DFT results

## Ba2UCuO6 (I4/m)
r2SCAN meta-GGA results
volume: 14.9 Å^3/atom

## rhombohedral ZnAs$_{2}$Te (No. 160)
BEEF-vdW results
elastic modulus C$_{33}$: 58.40 GPa
elastic modulus C$_{44}$: 19.76 GPa
Poisson's ratio ν$_{H}$ in the Hill approximation: 0.268

## triclinic C$_{7}$H$_{6}$ClNO$_{4}$S (No. 2), ε_[001] = -0.5%, uniaxial
r2SCAN+D3(BJ) results
calculated band gap: 2.94 eV

## monoclinic As$_{3}$Se$_{2}$S$_{2}$ (No. 12)
DFT (PBEsol) results
mean density of states in a window of roughly ±0.2 eV centred on E$_{F}$: 0.266 states/eV per atom

## triclinic C$_{10}$H$_{12}$O$_{8}$ (No. 2)
r2SCAN+D3(BJ) results
volume: 9.4 Å^3/atom
lab value: volume = 9.93 Å³/atom (295 K, diffraction)

## TiPt2Al4 (R-3m)
r2SCAN meta-GGA results
magnetic moment: 0.13 Bohr magnetons per atom

## tetragonal ordered Zr$_{0.5}$Ti$_{0.5}$PdSi (No. 115)
N12 results
volume: 17.2 Å^3/atom

## trigonal Co$_{2}$O (No. 162)
r2SCAN meta-GGA results
volume: 10.5 Å^3/atom

## trigonal Sb$_{2}$Ga$_{2}$NAs$_{3}$ (No. 156)
SevenNet-0 (machine-learned potential) results
remark: without LO-TO splitting
maximum zone-center phonon frequency (no LO-TO splitting): 299 1/cm

## Mg2VTaN4 (P2/m)
DFT (PBEsol) results
magnetic moment: 0.00 Bohr magnetons per atom

## tetragonal Zn$_{4}$PbS$_{3}$Te$_{2}$ (No. 139), fixed PbCd$_{4}$S$_{3}$Te$_{2}$ cell
MS-PBEl results
mean density of states in a window of roughly ±0.2 eV centred on E$_{F}$: 0.177 states/eV per atom

## rhombohedral Mn$_{3}$CdSe$_{2}$Te$_{2}$ (No. 160), 1.5 GPa
DFT-LDA results
remark: not the ground state
mean density of states in a window of roughly ±0.2 eV centred on E$_{F}$: 0.389 states/eV per atom
spin polarization near E$_{F}$: -67.67 %
largest local spin magnetic moment μ$_{spin}$: 4.723 μ_B

## WTaRe2Te8 (Imm2)
r2SCAN+rVV10 results
formation energy from the elements: -0.05 eV atom⁻¹

## CsAgBr2Cl (I4/mmm)
MACE-MPA-0 (machine-learned potential) results
formation energy from the elements: -1.13 eV atom⁻¹

## tetragonal InFeHf$_{2}$ (No. 123)
PET-OMat-S (machine-learned potential) results
elastic modulus C$_{44}$: 33.30 GPa
Poisson's ratio ν$_{H}$ in the Hill approximation: 0.361
polycrystalline longitudinal elastic wave velocity v$_{l}$: 3.702 km/s
transverse wave speed c$_{T}$ in a polycrystalline solid: 1.727 km/s
Debye temperature derived from elastic moduli: 217.5 K

## trigonal AlIn$_{3}$NAs$_{3}$ (No. 156), +2.4% (0001) biaxial strain
TM results
volume: 24.0 Å^3/atom

## cubic Ta$_{2}$BaKO$_{6}$ (No. 225)
DFT (PBEsol) results
lowest Γ-point phonon frequency excluding acoustic modes (imaginary reported as negative): 126.4 1/cm

## monoclinic ordered Cu$_{2}$GeSe$_{1.5}$S$_{1.5}$ (No. 6)
r2SCAN meta-GGA results
mean density of states in a window of roughly ±0.4 eV centred on E$_{F}$: 0.601 states/eV per atom
ΔE relative to the Pmm2 ordered structure (56% unlike pairs): 127.2 meV per atom

## SO2 (Aea2), at 1.5 GPa
r2SCAN+D3(BJ) results
conduction-band effective mass: 2.00 m_0

## orthorhombic ordered PbZr$_{0.5}$Ti$_{0.5}$O$_{3}$ (No. 25), -1.5% (001) biaxial strain
DFT (PBEsol) results
lowest Γ-point phonon frequency excluding acoustic modes (imaginary reported as negative): 49.26 1/cm
one-third of the trace of the high-frequency dielectric tensor: 6.451
static refractive index n(0) averaged over directions: 2.540
lab value: PbZr0.5Ti0.5O3 (alloy, P4mm): refractive index = 2.54 (film, ellipsometry at 633 nm); PbZr0.5Ti0.5O3 (perovskite, P4mm): electronic permittivity = 5.64 (film, spectroscopic ellipsometry)

## cubic Zn$_{2}$Ti$_{6}$C (No. 225)
PBEsol+DMFT results
largest paramagnetic-state d-shell local moment at long times: 0.267 μ_B
largest instantaneous d-shell moment m$_{inst}$: 1.670 μ_B
quasi-particle mass in units of the bare band mass: 1.257

## trigonal PdWTe$_{3}$Se (No. 156)
DFT (PBEsol) results
volume: 23.6 Å^3/atom

## orthorhombic tritungsten carbide (W$_{3}$C) (No. 62)
DFT-LDA results
mean density of states in a window of roughly ±0.4 eV centred on E$_{F}$: 0.447 states/eV per atom

## AuCrS2 (P2/c)
DFT (PBEsol) results
remark: not the ground state; without LO-TO splitting
maximum zone-center phonon frequency (no LO-TO splitting): 397 1/cm

## hexagonal SrHOCl (No. 186), +0.75% (11$\bar{2}$0) biaxial strain
MS-PBEl results
E(ε) − E(0): 0.228 meV per atom
average in-plane normal stress (+ tensile, − compressive): 0.417 GPa

## orthorhombic Al$_{2}$Sr$_{2}$Se$_{5}$ (No. 46)
r2SCAN meta-GGA results
density: 4.342 g/cc
average nearest-neighbor distance: 2.574 Å
unit-cell edge length a: 18.08 Å
lattice parameter b: 7.530 Å
lattice parameter c: 7.013 Å
first-shell ⟨d⟩ at the Al site: 2.532 Å

## Cu2GaAlSe4 (Aem2), +1.2% biaxial strain in the (001) plane
SG4 results
E(ε) − E(0): 1.362 meV per atom
average in-plane normal stress (+ tensile, − compressive): 0.879 GPa

## monoclinic SnHfS$_{4}$ (No. 12)
r2SCAN+D3(BJ) results
hole effective mass (harmonic mean over directions): 0.789 m_0

## Cu2CrSiSe4 (Pmn21), +1.2% biaxial strain in the (100) plane
vdW-DF2 results
magnetic moment: 0.50 Bohr magnetons per atom

## WVSTe3 (P3m1), spins ferromagnetic
DFT-LDA results
mean density of states in a window of roughly ±0.4 eV centred on E$_{F}$: 0.465 states/eV per atom
spin polarization near E$_{F}$: -8.64 %
largest local spin magnetic moment μ$_{spin}$: 0.580 μ_B

## tetragonal Zn$_{6}$CuMn (No. 123), +2% (001) biaxial strain
DFT (PBEsol) results
unit-cell edge length a: 3.958 Å
lattice parameter c: 6.795 Å
density: 7.967 g/cc
average nearest-neighbor distance: 2.602 Å
shortest bond length from Zn to its first coordination sphere: 2.596 Å
distance from Zn to its farthest first-shell neighbor: 2.799 Å

## monoclinic PbNiK$_{2}$O$_{4}$ (No. 10)
HSE06 hybrid DFT results
hole effective mass (harmonic mean over directions): 1.436 m_0
largest local spin magnetic moment μ$_{spin}$: 1.752 μ_B